Calculated properties

* orthorhombic AuCl [Cmme, No. 67]: r2SCAN+rVV10 formation energy per atom -0.29 eV per atom; vs observed: AuCl (I41/amd): formation enthalpy = -34.7 kJ/mol (298.15 K)
* orthorhombic GeS2 [Pnma, No. 62], gap: HSE06, wavelength: 589, thickness: 500: r2SCAN with independent particles and HSE06's gap polarization anisotropy of the absorption onset 0.64 eV, absorption coefficient at 589 nm 0.00 per μm, maximum theoretical power conversion efficiency (PCE) of a solar absorber layer 500 nm thick 6.0 %, independent-particle electronic dielectric constant 5.37
* Rb2CoH5 [Cmcm]: r2SCAN formation energy per atom -0.20 eV per atom
* orthorhombic LaI5 [P2_12_12, No. 18]: r2SCAN+rVV10 (remark: or more) heaviest principal electron mass 50 m_0
* BiNbO4 [C2/c]: r2SCAN bulk modulus K 111 GPa
* Tl2ReNCl4 [P4mm]: HSE06 computed bandgap 1.88 eV
* rhombohedral KBH4 [R3m, No. 160]: r2SCAN optical permittivity ε_opt 2.06, min. optical phonon freq. (Γ point) 28 cm⁻¹, highest Γ-point phonon frequency including LO–TO splitting 2408 cm⁻¹
* orthorhombic Cu2Sr2O5 [Pbam, No. 55]: r2SCAN net magnetization 0.00 μ_B/atom
* MoPtAl [F-43m]: r2SCAN spectral width of the hyperbolic region 0.00 eV, C*_ab 4, L* 82, CIELAB red–green component -2, b* component in CIE L*a*b* color space -3, lowest of the three principal plasma energies 2.14 eV
* LiMgHgIn [F-43m]: r2SCAN formation energy per atom -0.21 eV per atom
* trigonal TaLuC [P3m1, No. 156]: r2SCAN+rVV10 ρ 12.64 g/cm^3, cohesive energy (E_coh) 7.33 eV per atom, electronic density of states at the Fermi level N(E_F) 0.542 per eV per atom
* A15 SnZr3: r2SCAN ρ 7.28 g/cm^3, decomposition energy (negative if stable) 24 meV per atom, cohesive energy (E_coh) 5.48 eV per atom, electronic density of states at the Fermi level N(E_F) 1.00 per eV per atom
* orthorhombic Bi3Pt3Li4 [Imm2, No. 44], wavelength: 633, thickness: 10: r2SCAN b* component in CIE L*a*b* color space 33, C*_ab 34, solar absorptance of a flat surface 35 %, visible light transmission (VLT) at 10 nm film thickness 60 %, spectral width of the hyperbolic region 0.00 eV, 633 nm reflectivity contrast between light polarizations 4 points
* hexagonal YSiB [P6_3/mmc, No. 194]: r2SCAN ρ 4.67 g/cm^3, decomposition energy (negative if stable) 39 meV per atom, cohesive energy (E_coh) 5.69 eV per atom, electronic density of states at the Fermi level N(E_F) 0.19 per eV per atom
* hexagonal Cu4NiCa [P-6m2, No. 187]: r2SCAN spectral width of the hyperbolic region 0.00 eV, C*_ab 1, L* 80, CIELAB red–green component 1, b* component in CIE L*a*b* color space -1, lowest of the three principal plasma energies 4.78 eV
* orthorhombic InK2CsP2 [Ibam, No. 72]: r2SCAN+rVV10 volume 33.8 Å³ per atom
* body-centered orthorhombic BeH2: r2SCAN volume 7.8 Å³ per atom; vs observed: volume = 8.09 Å³/atom (diffraction)
* Hg3RhSe2F5 [C2/m]: r2SCAN+D4 formation energy per atom -1.25 eV per atom
* Lu2PS [P4/mmm]: r2SCAN formation energy per atom -2.01 eV per atom
* monoclinic Hf3GeO8 [P2/c, No. 13]: r2SCAN ρ 9.50 g/cm^3, decomposition energy (negative if stable) 32 meV per atom, cohesive energy (E_coh) 7.09 eV per atom
* α-GaPO4: r2SCAN net magnetization 0.00 μ_B/atom
* orthorhombic AuLiSe [Cmcm, No. 63]: HSE06 (remark: without LO-TO splitting) top zone-centre optical mode 350 cm⁻¹
* monoclinic CuP2 [P2_1/c, No. 14]: r2SCAN net magnetization 0.00 μ_B/atom
* orthorhombic Ir2Ti2HfB2 [Cmmm, No. 65]: r2SCAN computed bandgap 0.00 eV
* tetragonal HgNa [P4/mmm, No. 123]: r2SCAN volume 24.8 Å³ per atom; vs observed: HgNa (Cmcm): volume = 25.26 Å³/atom (diffraction)
* tetragonal Ru2MgY2 [I4/mmm, No. 139]: r2SCAN spectral width of the hyperbolic region 0.00 eV, C*_ab 5, L* 78, CIELAB red–green component -2, b* component in CIE L*a*b* color space 5, lowest of the three principal plasma energies 4.27 eV
* tetragonal HfZnCu2Te4 [P-42m, No. 111]: PBE static ε_r 9.3
* NbPtSi [Pnma]: r2SCAN spectral width of the hyperbolic region 0.00 eV, C*_ab 4, L* 77, CIELAB red–green component -2, b* component in CIE L*a*b* color space 4, lowest of the three principal plasma energies 2.61 eV
* monoclinic NbAlO4: r2SCAN thermal pressure coefficient at 300 K (r2SCAN) 2.01 MPa/K
* tetragonal FeMo2B2 [P4/mbm, No. 127]: r2SCAN largest atom-resolved magnetic moment 2.55 μ_B, saturation magnetization 0.00 T, absolute value of the spin polarization at E_F 0.0 %, energy of the lowest non-ferromagnetic order relative to the ferromagnetic state -88 meV per magnetic atom
* Nd2Ti2O7 [P-1]: r2SCAN formation energy per atom -3.58 eV per atom
* hexagonal Be2Tc [P6_3/mmc, No. 194]: PBEsol clean-limit coherence length 349 nm, λ × mean-squared phonon energy 615 meV², superconducting gap variation over the Fermi surface 26 %, intrinsic London penetration depth 47 nm, logarithmically averaged phonon energy ħω_log 29.2 meV